{"compound": "hexagonal Pt2IrB2", "space_group": "P63/mmc", "method": "r2SCAN", "volume per atom [Å³/atom]": 12}
{"compound": "tetragonal ZrNF", "space_group": "P4/nmm", "method": "r2SCAN+D4", "volume per atom [Å³/atom]": 12}
{"compound": "monoclinic SrPbO4H4", "space_group": "P2", "method": "r2SCAN+rVV10", "volume per atom [Å³/atom]": 12}
{"compound": "trigonal Cu3I2Cl", "space_group": "P-3m1", "method": "r2SCAN+rVV10", "volume per atom [Å³/atom]": 24}
{"compound": "monoclinic Pt2LuSi2", "space_group": "C2/m", "method": "r2SCAN", "volume per atom [Å³/atom]": 17, "lab value": "Pt2LuSi2 (I4/mmm): volume 16.67 Å³/atom (diffraction)"}
{"compound": "tetragonal HgAg2O2", "space_group": "I4/mmm", "method": "r2SCAN+rVV10", "volume per atom [Å³/atom]": 16, "lab value": "HgAg2O2 (P43212): volume 16.05 Å³/atom (diffraction)"}
{"compound": "Y2Hf4W9Re3", "space_group": "C2/m", "method": "PBE", "volume per atom [Å³/atom]": 19}
{"compound": "Cd(IO3)2", "space_group": "C2/c", "method": "r2SCAN", "volume per atom [Å³/atom]": 15, "lab value": "Cd(IO3)2 (P212121): volume 15.86 Å³/atom (diffraction)"}
{"compound": "δ-Ni3Sb", "method": "PBEsol", "volume per atom [Å³/atom]": 12, "lab value": "volume 13.02 Å³/atom (diffraction)"}
{"compound": "orthorhombic ZrGe2", "space_group": "Cmcm", "method": "r2SCAN", "volume per atom [Å³/atom]": 18, "lab value": "volume 17.78 Å³/atom (diffraction)"}
{"compound": "tetragonal Bi2CuLa", "space_group": "P4/nmm", "method": "r2SCAN", "volume per atom [Å³/atom]": 27}
{"compound": "orthorhombic Fe2SmB2", "space_group": "Fddd", "method": "r2SCAN", "volume per atom [Å³/atom]": 13}
{"compound": "monoclinic ThTeF2", "space_group": "P21/m", "method": "r2SCAN+D4", "volume per atom [Å³/atom]": 21}
{"compound": "orthorhombic AuBa", "space_group": "Cmcm", "method": "PBE", "volume per atom [Å³/atom]": 34, "lab value": "AuBa (Pnma): volume 32.83 Å³/atom (diffraction)"}
{"compound": "tetragonal BePt2", "space_group": "I4/mmm", "method": "PBE", "volume per atom [Å³/atom]": 13}
{"compound": "orthorhombic Ir2RhTh2Ba", "space_group": "Cmcm", "method": "PBE", "volume per atom [Å³/atom]": 26}
{"compound": "full-Heusler AlMnNi2", "method": "r2SCAN", "volume per atom [Å³/atom]": 12}
{"compound": "Ag3NbS4", "space_group": "P-43m", "method": "r2SCAN", "volume per atom [Å³/atom]": 24}
{"compound": "hexagonal InHf2B2", "space_group": "P-6m2", "method": "r2SCAN", "volume per atom [Å³/atom]": 15}
{"compound": "orthorhombic CdTlI3", "space_group": "Pnma", "method": "r2SCAN+rVV10", "volume per atom [Å³/atom]": 36}
{"compound": "hexagonal YLa", "space_group": "P-6m2", "method": "PBE", "volume per atom [Å³/atom]": 35}
{"compound": "rhombohedral Pb4Au15RhCa4", "space_group": "R3m", "method": "r2SCAN", "volume per atom [Å³/atom]": 21}
{"compound": "YCuC", "space_group": "P42/mmc", "method": "r2SCAN", "volume per atom [Å³/atom]": 16}
{"compound": "Li4Be2CO2", "space_group": "P-3m1", "method": "r2SCAN", "volume per atom [Å³/atom]": 8}